ErNiSi3 (Cmmm): theory against experiment

Volume
- experiment: 16.12 Å³/atom (295 K, diffraction)
- calculated, PBE: 16.14 Å³/atom
- calculated, r2SCAN: 15.92 Å³/atom